Formula & Symmetry & System & Method & Remark & Top optical phonon [cm⁻¹] & experimental value \\
\hline
lithium chloride (LiCl) & P6$_{3}$mc, #186 & uniaxially strained by +0.8% along [0001] & GGA-PBE & without LO-TO splitting & 363 & LiCl (Fm-3m): highest zone-centre phonon 201 cm⁻¹ (film, far-infrared transmission) \\
CoMoTi$_{2}$ & P4/mmm, #123 & - & EAM (force field) & without LO-TO splitting & 258 & - \\